HSE06 run on α-Si3N4 finished: calculated minimum direct band gap = 6.160 eV; vs lab value: optical gap = 5.6 eV (powder, diffuse reflectance edge)
HSE06@PBE run on ZrPbSn2O6 [Fm-3m] finished: calculated minimum direct band gap = 2.859 eV
LAK run on Zn2NBr, two-dimensional structure finished: calculated minimum direct band gap = 1.012 eV
PBE0@PBE run on Al2SrB2O7 [R32] finished: calculated minimum direct band gap = 7.238 eV
GLLB-SC run on SnTiBa2O6 [P4/mmm], -1% biaxial strain in the (110) plane finished: calculated minimum direct band gap = 3.895 eV
LDA run on ZnMgF4 [Cmmm] finished: calculated minimum direct band gap = 4.914 eV
HSE06@PBE run on CaKCO3F [P-6m2], -3.6% biaxial strain in the (0001) plane finished: calculated minimum direct band gap = 6.280 eV
PBE run on Ti2SrBaO6 [P4/mmm], -0.75% biaxial strain in the (100) plane finished: calculated minimum direct band gap = 2.055 eV; vs lab value: Ti2SrBaO6 (alloy, Pm-3m): smallest direct gap = 3.96 eV (film, optical transmittance)